Formula; Symmetry; System; Method; Remark; Result; experiment
Al3Co2; P-3m1; -; GGA-PBEsol; -; "elastic constant C33 312.1 GPa; elastic constant C44 81.84 GPa; Poisson's ratio (Hill average) 0.262; longitudinal speed of sound in a polycrystal 7.282 km/s; transverse speed of sound in a polycrystal 4.134 km/s; elastic Debye temperature 577.4 K"; -
Pb3As4; P-43m; -; rev-vdW-DF2; -; lowest optical phonon at the zone centre (negative if imaginary) 40.52 cm⁻¹; -
SnPb7Te8; Fm-3m; -; GGA-PBEsol; -; formation energy -0.36 eV/atom; -
α-Bi2O3; P21/c; -0.8% biaxial strain in the (001) plane; GW (G0W0@PBEsol); -; computed band gap 3.07 eV; unstrained Bi2O3 (α, monoclinic, P21/c): band gap = 2.85 eV
Au4Cu3; I4/mmm; -; GGA-PBEsol; -; computed band gap 0.00 eV; -
Al3CuRhPt; I4/mmm; -; PET-OMAD-S (machine-learned potential); doubtful: it relaxed to a cell whose proportions differ from the given one's by over 8%; bulk modulus 162 GPa; -
SnCaBa2Se2S2; P2/m; -; HSE; doubtful: it includes the strain energy of another functional's geometry; energy of mixing from Ba2CaSnSe4 and Ba2CaSnS4 in the P2/m structure 17.06 meV/atom; -
MgScYAl; F-43m; -; HSE; -; volume 22.7 Å³/atom; -
ordered Al0.25In0.75P0.5As0.25Sb0.25; P1; -; HSE; without LO-TO splitting; highest zone-center phonon frequency 408 cm-1; -
Sr2Fe2OSe2F2; I4/mmm; at 4 GPa; MACE-MPA-0 (machine-learned potential); -; volume 17.5 Å³/atom; -
Hf3Si; Pm-3m; -; LDA; -; mean Fermi velocity 3.781 10⁵ m/s; -
Cu3N; Pm-3m; +1.6% biaxial strain in the (110) plane; HSE; without LO-TO splitting; highest zone-center phonon frequency 670 cm-1; Cu3N (cubic anti-ReO3, Pm-3m): highest zone-centre phonon = 629.1 cm⁻¹ (film, FTIR reflectivity and transmissivity)
Sn2CGe; P-4m2; -; LDA; -; volume 20.6 Å³/atom; -
CuTiMg2; I4/mmm; -; HSE; -; lowest optical phonon at the zone centre (negative if imaginary) 85.58 cm⁻¹; -
Ag2In2Se3S; Pm; +2% uniaxial strain along [010], other dimensions held; HSE; -; "energy relative to the unstrained cell 2.332 meV/atom; uniaxial stress, positive in tension 1.345 GPa"; -
InIr2Sc; Fm-3m; -; r2SCAN+rVV10; -; volume 16.5 Å³/atom; -